Computed values

Ti7Co6 [R-3m, rhombohedral]
functional: SevenNet-0 (machine-learned potential)
mean atomic volume: 13.5 Å^3/atom

Ti6N5 [C2/m], (110) surface, 4.3 Å film
functional: r2SCAN+D3(BJ)-ATM
E_vac − EF: 3.35 eV

GaAl4PAs4 (010) surface [Cm, monoclinic], 6.0 Å thick
functional: HSE06
calculated Eg: 0.93 eV

Hf2ZrRhAu2Al3 [Amm2, orthorhombic], neutral point defect Hf_Au, supercell size: 36 atoms
functional: PBEsol
density of states N(E) averaged over approximately EF ± 0.4 eV: 0.588 states/eV per atom

In2GaN3 [C222_1, orthorhombic]
functional: r²SCAN
unit cell dimension a: 4.855 Å
b: 14.40 Å
c-axis lattice parameter: 4.824 Å

rutile MgF2 (101) surface, 12.8 Å thick
functional: TM
CBM depth below vacuum: 2.40 eV

rock-salt TmAs
functional: HISS
density of states N(E) averaged over approximately EF ± 0.2 eV: 1.008 states/eV per atom
spin polarization near the Fermi level: -60.39 %
max. atomic spin moment ms: 1.382 μB

NiSn6Bi [C2/m], (110) surface, 3.4 Å film
functional: HISS
remark: doubtful
E_vac − EF: 4.60 eV

Ru2CoNi2Al5 [P4mm, tetragonal], neutral point defect V_Co, 40-atom supercell, referenced to the pure elements
functional: r2SCAN+rVV10
E_f: 1.29 eV

Co2FeSi [Fm-3m]
functional: optB86b-vdW
density of states N(E) averaged over approximately EF ± 0.4 eV: 1.165 states/eV per atom
spin polarization near the Fermi level: -67.00 %
max. atomic spin moment ms: 2.668 μB
observed: ordered moment = 2.6 μB (L2_1 full Heusler, for Fe, 300 K, XMCD at L2)

Zr3Pd4Sb4 [I-42m], neutral Zr vacancy (site 1 of 2), 33-atom cell, from the pure elements
functional: vdW-DF3-opt2
remark: doubtful: it includes the strain energy of another functional's geometry
E_f: 3.91 eV

HfTiSSe3 [Pm], sheet, 1 layer
functional: r2SCAN+D3(BJ)
energy of cleavage: 0.37 J m-2

Sn4S7Te [Pm]
functional: r2SCAN+D3(BJ)
ΔHf: -0.51 eV atom⁻¹

ordered PbS0.2Te0.8 [C2/m, monoclinic], neutral point defect Cu_i, 30-atom supercell, referenced to the pure elements
functional: LAK
remark: doubtful: it includes the strain energy of another functional's geometry
E_f: 1.48 eV

MgY2Se3 (001) surface [I4/mmm, tetragonal], 8.6 Å thick
functional: PBEsol
E_vac − EF: 2.40 eV

Ba2SiSe4 [Ama2]
functional: HSE06
calculated max. energy gap near EF: 3.521 eV
calculated ε(lowest unoccupied) − ε(highest occupied): 3.521 eV

ZnSe [P42/mnm]
functional: r²SCAN
remark: doubtful: the k-mesh, or the interpolation on it, may be too coarse
power reflection coefficient at 589 nm: 22.22 %
n(589 nm): 2.783
optical constant k at λ = 589 nm: 0.042
observed: ZnSe (zincblende, F-43m): refractive index = 2.66 (wavelength within 546-633 nm)

Ga4AlN2P3, film, in (11-20) orientation,, thickness ≈ 7 Å, indices referred to the ordered cell, Sb substituted for the outermost P
functional: r²SCAN
CBM depth below vacuum: 3.83 eV

ScRh2Si (100) surface [I4/mmm, tetragonal], 6.2 Å thick
functional: PBEsol+DMFT
max. long-lived d moment (PM state): 0.063 μB
largest instantaneous d-shell magnetic moment: 1.181 μB
mass enhancement m*/m: 1.062

Nb3W2Mo2 [Fmmm]
functional: optPBE-vdW
density of states N(E) averaged over approximately EF ± 0.4 eV: 0.639 states/eV per atom

Ni7Zn3 [C2/m], (010) surface, 3.6 Å film
functional: r²SCAN
remark: doubtful
surface energy per unit area: 2.04 J m-2

Cd2Zn4S3Te3 [P3m1]
functional: HSE06
calculated max. energy gap near EF: 0.809 eV
calculated ε(lowest unoccupied) − ε(highest occupied): 0.809 eV

ZrTiN (010) surface [C2/m, monoclinic], 6.3 Å thick
functional: HSE06
E_vac − EF: 3.05 eV

La3NiCu3 [P-1, triclinic]
functional: HSE06
density of states N(E) averaged over approximately EF ± 0.4 eV: 0.564 states/eV per atom

Sn3S4Se2, neutral point defect V_Sn in a sheet, supercell size: 36 atoms
functional: optB86b-vdW
remark: doubtful
E_vac − E_VBM: 6.04 eV

InGa5N5As [Cm, monoclinic], neutral point defect V_N (site 4 of 5), supercell size: 36 atoms
functional: r²SCAN
density of states N(E) averaged over approximately EF ± 0.4 eV: 0.107 states/eV per atom

AlGa3Se3S2 [Cm, monoclinic]
functional: MACE-MPA-0 (machine-learned potential)
mean atomic volume: 21.8 Å^3/atom

FrK2CrO4 [I-42m, tetragonal]
functional: LC-ωPBE
remark: doubtful
calculated max. energy gap near EF: 7.897 eV

TiPd [P4/mmm, tetragonal], point defect In_Pd, 1 out of 16
functional: TM
density of states N(E) averaged over approximately EF ± 0.4 eV: 1.161 states/eV per atom

Cu3ZnAl2 (001) surface [Imma, orthorhombic], 18.8 Å thick
functional: r2SCAN+rVV10
density of states N(E) averaged over approximately EF ± 0.2 eV: 0.207 states/eV per atom

C15 TiCo2 [Fd-3m, cubic], point defect Sn_Co, 1 out of 16
functional: AM05
density of states N(E) averaged over approximately EF ± 0.4 eV: 1.434 states/eV per atom

Tl2Te3 [C2/c], (010) surface, 9.7 Å film
functional: SG4
CBM depth below vacuum: 3.73 eV